DFT results

formula & symmetry & case & functional & atomic volume [A^3/atom] & expt. \\
\hline
Fe$_{2}$Mo & P6$_{3}$/mmc & +1% uniaxial strain along [11-20] & EAM (force field) & 13 & - \\
ZrTi$_{2}$N$_{3}$ & P-3m1 & +1.5% biaxial strain in the (10-10) plane & DFT (PBEsol) & 10 & - \\
tr3-CaSi$_{2}$ & - & started as R-3m (form 1) & DFT (PBEsol) & 22 & CaSi2 (P-3m1): volume 22.25 Å³/atom (diffraction) \\
Zn$_{5}$HgSTe$_{5}$ & Cm & - & DFT (PBEsol) & 27 & - \\
HfTiS$_{4}$ & P-3m1 & -2% biaxial strain in the (0001) plane & optB88-vdW & 20 & - \\
RuCo$_{2}$PdSi$_{8}$ & Pmmm & at 12 GPa & PET-OMat-S (machine-learned potential) & 13 & - \\
Sc2InAl2N5 & Immm & +3% uniaxial strain along [100] & PET-OMat-S (machine-learned potential) & 11 & - \\
V$_{2}$Ni$_{21}$C$_{6}$ & Fm-3m & - & DFT (PBE) & 10 & - \\